Calculated properties

plutonium monosilicide (Pnma)
functional: r2SCAN
cell volume per atom: 22.4 Å3/atom
observed: volume = 21.85 Å³/atom (diffraction)